Simulation summary

| Formula | Symmetry | Case | lab value | Functional | Remark | Result |
|---|---|---|---|---|---|---|
| W3Ta2Mo | P4/mmm | - | - | OFR2 | doubtful: it includes the strain energy of another functional's geometry | ΔEf -0.10 eV/atom |
| Al2In3N3As2 | R3m | - | - | PET-OMat-S (machine-learned potential) | - | min. optical phonon freq. at Γ (imag. as negative) 30.98 1/cm |
| rutile-type IrO2 | - | - | highest zone-centre phonon 752 cm⁻¹ (rutile, Raman scattering) | HSE | without LO-TO splitting | ω_max(Γ) 770 1/cm |
| Co2CaSi2 | I4/mmm | uniaxial strain ∥ [110]: +3% | - | GGA-PBEsol | without LO-TO splitting | ω_max(Γ) 392 1/cm |
| scheelite VLuO4 | - | P = 20 GPa | VLuO4 (I41/amd) at ambient pressure: volume 12.80 Å³/atom (298 K, diffraction) | r²SCAN | - | volume 10.3 Å³/atom |
| Pt3Ti5 | P-4m2 | - | - | HSE | - | bulk modulus K 193 GPa |
| TaLaSi | P4/nmm | in the LaZrSi lattice | - | GGA-PBEsol | - | (ρλ)_c 34.44 10⁻¹⁶ Ω m² |
| Be2CdSTe2 | C222 | - | - | r²SCAN | - | volume 21.4 Å³/atom |
| ZnPd3 | P-6m2 | - | - | GGA-PBEsol | - | volume 14.3 Å³/atom |
| InNaH4 | Cmcm | - | - | DD-RSH-CAM | - | calculated band gap Eg 6.81 eV |
| In2Mg | P-62m | - | - | GGA-PBEsol | - | ΔEf -0.05 eV/atom |
| BeLi2S2 | Ibam | - | - | PET-OMAD-S (machine-learned potential) | - | volume 14.4 Å³/atom |
| In5As3Sb2 | I-4m2 | - | - | PET-OMAD-S+D3(BJ) (machine-learned potential) | - | min. optical phonon freq. at Γ (imag. as negative) 35.77 1/cm; average lattice thermal conductivity at room temperature 5.755 W/mK; κL perpendicular to c at room temperature 6.725 W/mK; isotropic average of the lattice thermal conductivity tensor at room temperature in the absence of isotopic disorder 5.765 W/mK |
| CdK2SiSe4 | I-42m | - | - | HSE | - | conduction-band effective mass 0.24 m_0 |
| Y2S2Se | Immm | - | - | HSEsol | - | calculated band gap Eg 2.67 eV |
| IrLiS2 | P3m1 | - | - | DSH | - | calculated band gap Eg 2.66 eV |
| Ga2AlAsSeS2 | Cm | - | - | GGA-PBEsol | doubtful: the gap is so narrow that the bands may be inverted | hole conductivity effective mass (directional harmonic mean) 0.575 m_0 |
| Sn2TiSe6 | R-3 | - | - | LDA | - | volume 23.1 Å³/atom |
| SiSSe | Ima2 | - | - | HSE06+D3 | - | calculated band gap Eg 3.48 eV |
| CuSrSeF | P4/nmm | uniaxial strain ∥ [110]: +1% | - | PET-OMAD-S (machine-learned potential) | - | min. optical phonon freq. at Γ (imag. as negative) 46.84 1/cm |
| BiScO4 | C2/c | in the YBiO4 lattice | - | r²SCAN | without LO-TO splitting | ω_max(Γ) 585 1/cm |
| CuYOSe | P4/nmm | P = 5 GPa | - | N12 | - | static relative permittivity 17.0 |
| LaPdSn | P-62m | +1.5% uniaxial strain along [11-20] | - | GGA-PBEsol | - | min. optical phonon freq. at Γ (imag. as negative) 78.59 1/cm |
| SrBa2H3O3Br3 | R3 | - | - | DD-r²SCANH | - | calculated band gap Eg 7.14 eV |
| SnPb4S3Se2 | Imm2 | -3% (100) biaxial strain | - | HSE12s+SOC | - | volume 26.2 Å³/atom |
| Hf2Pt3 | I4/mmm | - | - | HSE | - | volume 17.6 Å³/atom |
| FeRhTa | P63/mmc | - | - | WC | - | calculated band gap Eg 0.00 eV |
| TiSi3C4 | Amm2 | - | - | PET-OMat-S (machine-learned potential) | - | ΔEf -0.11 eV/atom |
| SrCa3Ag6Al2 | R3m | - | - | GGA-PBEsol | - | bulk modulus K 63 GPa |
| AlW2C | P63/mmc | - | - | r²SCAN | - | volume 13.2 Å³/atom |
| Cu2PdZr2 | I4/mmm | - | - | r²SCAN | - | bulk modulus K 134 GPa |
| BiYNa2Te3Se | Pm | - | - | r²SCAN | - | ΔEf -1.19 eV/atom |